Benchmark for Na2Si3O7·H2O (P21/c)

Volume
- expt.: 12.32 Å³/atom (diffraction)
- calculated, r2SCAN: 12.27 Å³/atom
- calculated, r2SCAN+rVV10: 12.02 Å³/atom